First-principles data

Calculations on La1 Na2 Sb1 Se4 (P2/m) with r2SCAN-L yield a calculated smallest direct gap of 1.610 eV.
With r2SCAN+rVV10, we obtain for C3H9ClSi (P21/m) (at 1.5 GPa) a calculated smallest direct gap of 6.700 eV.
Calculations on Pt1 S8 Ti3 (R-3m) (+4.5% biaxial strain parallel to (0001), zero out-of-plane strain) with GW (G0W0 from HSE06) yield a calculated smallest direct gap of 1.522 eV.
With TPSSh, we obtain for Mg1 S4 Ta2 (Imm2) a calculated smallest direct gap of 0.969 eV.
With DD-r2SCANH, we obtain for C18H16Cl2N4Pd (P-1) (at 2 GPa) a calculated smallest direct gap of 5.453 eV.
Calculations on Mg3 Pb1 Se1 Te3 (Pmm2) with HSE06 yield a calculated smallest direct gap of 2.485 eV.
Calculations on Al6N5As (R3) (+0.5% biaxial strain in the (0001) plane) with DD-RSH-CAM yield a calculated smallest direct gap of 3.433 eV.
Calculations on C16 F8 I2 (P21/c) with DD-r2SCANH yield a calculated smallest direct gap of 3.999 eV.
Calculations on ordered In0.75Ga0.25N (R-3m) (at 2.5 GPa) with PBEsol yield a calculated smallest direct gap of 0.465 eV.
With DSH, we obtain for lutetium chloride (LuCl3) (Pmmn) a calculated smallest direct gap of 7.123 eV and a median energy of the optical transitions of 12.59 eV.
When LiTaO3 (R3c) is measured, the smallest direct gap is 4.9 eV (298 K). Calculations on ferroelectric lithium tantalate with GW (G0W0 from PBE) yield a calculated smallest direct gap of 5.303 eV.
As measured, Ba2 Bi1 O6 Ta1 (R-3) has a band gap of 3.2 eV (film, 40 nm, optical absorption). Calculations on Ba2 Bi1 O6 Ta1 (R-3) with revM11 yield a calculated smallest direct gap of 8.775 eV and a median energy of the optical transitions of 14.05 eV.
With r2SCAN+D3(BJ), we obtain for C4H9PO4Se (Pc) a calculated smallest direct gap of 4.136 eV.
With HSE06, we obtain for Al1 La1 Se3 (R-3c) a calculated smallest direct gap of 1.311 eV.
Calculations on Ag1 Ca1 Sb1 (Pnma) (+1.5% biaxial strain parallel to (001), zero out-of-plane strain) with ωB97X yield a calculated smallest direct gap of 4.761 eV and a median energy of the optical transitions of 7.403 eV.
Calculations on CuAl2PSe2 (I-4m2) with revTPSS yield a calculated smallest direct gap of 1.109 eV.